Computed values

Crystal; Space group; Case; lab value; Functional; Remark; Result
Cl2 Fe1; R-3m, No. 166; -; saturation moment per atom 1.467 μB (single crystal, in a saturating field, 4.2 K, saturation magnetisation above the metamagnetic transition); SCAN; -; net magnetic moment μ 1.33 Bohr magnetons per atom
PdCu3; P4/mmm; neutral Cu vacancy (site 1 of 2), under -2% of biaxial strain in the (001) plane, 32-atom cell; -; DFT (PBEsol); -; "mean outward NN displacement Δr around the defect -0.020 Å; maximum atomic displacement in the host lattice 0.054 Å"
Pt1 S1 Te1; -; 2D sheet; -; LDA (VWN); doubtful: it includes the strain energy of another functional's geometry; ΔE_mix vs. isostructural 2D PtTe2 and 2D PtS2 36.38 meV atom⁻¹
beta-MoTe2; -; 2D sheet, 2L; MoTe2 (1T' (monoclinic), P21/m): work function 4.5 eV (film, UPS); PBE+D3(BJ); -; work function φ 4.43 eV
Ru2 Sc1 Ta1; Fm-3m, No. 225; (110) surface, slab thickness = 11.1 Å; -; r2SCAN+SOC; -; total density of states (TDOS) at EF 0.715 states/eV per atom
ordered AlP0.5As0.5; P3m1, No. 156; Zn replacing Al (ZnAl) (next to 3 As and 1 P), on 1 of 18 sublattice sites; -; DFT (PBE); -; "unit cell dimension a 3.953 Å; unit cell dimension c 6.555 Å; average of the 4 shortest interatomic distances from the doping site 2.440 Å; relative variation of the volume per atom -0.174 %"
diamond cubic Si; Fd-3m; (001) surface, 20.5 Å film, hydrogen-capped; -; DFT (PBE); -; CBM depth below vacuum 3.97 eV
Cu3 S2 Se2 V1; Cmm2, No. 35; -; -; DFT (PBEsol); -; formation enthalpy -0.55 eV/atom
Bi1 Li2 S4 Sc1; C2/m, No. 12; (010) surface, slab thickness = 5.7 Å; -; SCAN; doubtful: it includes the strain energy of another functional's geometry; γ_surf 0.90 J/m^2
Fe1 Sb4 Ti1; I422, No. 97; -; -; SevenNet-l3i5 (machine-learned potential); -; lowest ω_opt(Γ) (< 0 if imaginary) -140.1 cm⁻¹
Cd1 O3 Zn2; P3m1, No. 156; -; -; PBEsol+D3; doubtful: it includes the strain energy of another functional's geometry; formation enthalpy -1.31 eV/atom
Al10 Cu1 Pt4; I4/mmm, No. 139; neutral Al vacancy (VAl) (site 2 of 3), 30-site supercell; -; DFT (PBE); -; "mean outward NN displacement Δr around the defect 0.029 Å; maximum atomic displacement in the host lattice 0.057 Å"
LaYAl6; P-6m2; (11-20) surface, 16.1 Å film; -; SevenNet-l3i5 (machine-learned potential); -; γ_surf 0.84 J/m^2
Al2 As1 N1; Cm, No. 8; (010) surface, slab thickness = 7.1 Å; -; r2SCAN meta-GGA; -; "mean nearest-neighbour (NN) spacing 1.983 Å; distance between the top and bottom atomic planes of the slab 6.735 Å; minimum nearest-neighbour distance 1.801 Å"
Bi1 Sb5 Se3 Te6; P1, No. 1; Zn replacing Sb (ZnSb) (site 5 of 5), on 1 of 10 sublattice sites; -; rVV10; -; substitution energy 0.28 eV
Mg4Ag3Au; Im-3m; -; -; DFT (PBEsol); doubtful; electronic density of states near the Fermi level (within about 0.4 eV) 0.320 states/eV per atom
Al1 In1 N6 Sc3 Y1; Cm, No. 8; -; -; DFT (PBE); doubtful: it includes the strain energy of another functional's geometry; formation enthalpy -1.30 eV/atom
hexagonal PdTe; -; (11-20) surface, slab thickness = 4.2 Å; -; DFT (PBE); -; "mean nearest-neighbour (NN) spacing 2.651 Å; distance between the top and bottom atomic planes of the slab 2.565 Å; minimum nearest-neighbour distance 2.651 Å"
Al2 Mg1; Cmmm, No. 65; -; -; DFT (PBE); -; electronic density of states near the Fermi level (within about 0.4 eV) 0.417 states/eV per atom
Al2 Hg3 S6; R3, No. 146; Sn replacing Al (SnAl) (site 1 of 2), on 1 of 6 sublattice sites; -; TPSS; -; "total spin moment ms of the cell 0.997 μ_B; maximum spin magnetic moment on a single atom 0.201 μ_B"
Ge1 Te1 Th1; I4/mmm, No. 139; Sn replacing Ge (SnGe), 10% Sn substitution; -; DFT (PBEsol); doubtful; electronic density of states near the Fermi level (within about 0.4 eV) 0.261 states/eV per atom
SnO; Pmn21; sheet, 3 layers; -; DFT-LDA; -; harmonic mean of the directional hole effective masses 2.038 m₀
I1 La1 O1; P4/nmm, No. 129; 2D sheet, number of layers: 1; -; vdW-DF-cx; doubtful; harmonic mean of the directional hole effective masses 0.579 m₀
Cd2PI; R3m; (11-20) surface, 8.7 Å film; -; HSE06@PBE; -; computed electronic band gap 2.15 eV
Al3As2Sb; I-4m2; neutral Al vacancy (next to 4 As), 54-atom cell; -; revTPSS; doubtful: the moment doesn't fit the electron count, so bands are partly filled on this k-mesh; "computed widest gap in the density of states around EF 0.927 eV; computed E_LUMO − E_HOMO 0.000 eV"
1T-TiSe2; -; neutral Se vacancy (VSe), 27-atom simulation cell, -3.6% equibiaxial strain parallel to (0001); -; PBE+D3(BJ); -; "mean outward NN displacement Δr around the defect 0.212 Å; maximum atomic displacement in the host lattice 0.212 Å"
Cd2 Si2 Y1; P-3m1, No. 164; -; -; PET-OMat-S (machine-learned potential); -; cell volume per atom 22.5 Å3/atom
S2 Si1 Ta2; R-3m, No. 166; 2D sheet, 2L; -; DFT-LDA; -; electronic density of states near the Fermi level (within about 0.2 eV) 0.359 states/eV per atom
In1 P1; -; (110)-oriented film, about 13 Å thick, with nitrogen in place of the outermost phosphorus; -; DFT (PBE); -; ionisation energy 4.76 eV
Mo1 O4 Ta1; P-6m2, No. 187; Sb replacing Mo (SbMo), on 1 of 4 sublattice sites; -; rev-vdW-DF2; -; "unit cell dimension a 2.960 Å; unit cell dimension c 9.726 Å; average of the 6 shortest interatomic distances from the doping site 2.233 Å; relative variation of the volume per atom 3.017 %"
ordered Ba0.5Sr0.5FI; Imma, No. 74; -; -; DFT (PBE); doubtful: the cell and its end members may not have kept one structure; enthalpy of mixing ΔH_mix from the P4/nmm end members BaFI and SrFI 10.49 meV atom⁻¹
In2AlP3; P3m1; Hf substituting for In (site 1 of 2), 1 in 8; -; HSE06 hybrid DFT; -; computed E_LUMO − E_HOMO 0.000 eV